Calculated properties

r²SCAN run on V5Si3 [I4/mcm], (411) surface finished: surface energy per unit area = 2.63 J/m2
r2SCAN+U run on Na3CuFe2O6 [C2/m] finished: site magnetic moment (max.) = 4.00 μB, volume magnetization μ0M = 0.00 T, energy change from FM to the most stable non-FM ordering = -7 meV per magnetic atom
r²SCAN run on Co3O4 [Fd-3m] finished: calculated density = 6.14 g cm⁻³, energy relative to competing phases = -98 meV per atom, atomisation energy per atom = 5.01 eV/atom; vs measured: density 6.07 g/cm³ (288 to 298 K), cohesive energy 3162 kJ/mol (standard enthalpy of atomisation at 298 K)
r2SCAN+rVV10 run on CaMgSn₂As₄ [I-4, No. 82] finished: theoretical smallest direct gap = 0.98 eV
r2SCANh run on KGaTe2 [I-42d] (remark: without LO-TO splitting) finished: highest-frequency Γ mode without LO–TO splitting = 216 cm-1
rev-vdW-DF2 run on Cs3YF6 [I4/mmm] finished: atomic volume = 25.2 A^3/atom; vs measured: volume 23.21 Å³/atom (diffraction)
Boltzmann equation in r2SCAN, with Rh's mass set to 40 run on Rh₂O₃(II), temperature: 300, grain: 20, mass of: Rh, mass: 40.0 finished: orientationally averaged lattice thermal conductivity κ_lat with boundary scattering in 20 nm grains and the mass of one element changed (r²SCAN-BTE, T = 300 K) = 14.34 W/(m K)
r2SCAN+rVV10 run on KSnO₂ [P2₁/c, No. 14] finished: formation energy from the elements = -1.72 eV/atom